DFT results

Cu2GeS3 in Imm2, -2.25% uniaxial strain along [010]
functional: HSE06
remark: doubtful
theoretical direct band gap: 0.749 eV
experiment: unstrained Cu2GeS3 (Cc): band gap 1.59 eV (exciton photoluminescence)

Ba2CaAl2As4 in C2/m
functional: HSE06
theoretical direct band gap: 0.948 eV

trigonal Mg1 S3 Sr2 in P-3m1, No. 164, in the Ca2MgS3 lattice
functional: vdW-DF-C09
theoretical direct band gap: 2.837 eV

rhombohedral As1 Ga3 In1 P3 in R3m, No. 160
functional: LDA
theoretical direct band gap: 0.625 eV

trigonal As1 In3 P2 in P3m1, No. 156
functional: mTASK
theoretical direct band gap: 1.303 eV

rhombohedral B1 Cl2 O3 Rb1 Zn2 in R32, No. 155, under 3 GPa
functional: DD-RSH-CAM+SOC
theoretical direct band gap: 8.522 eV

rhombohedral Ca1 Na4 Sb2 in R-3m, No. 166
functional: HSE12
theoretical direct band gap: 1.546 eV

cubic Mo1 N2 in Fd-3m, No. 227
functional: sX-LDA
theoretical direct band gap: 0.488 eV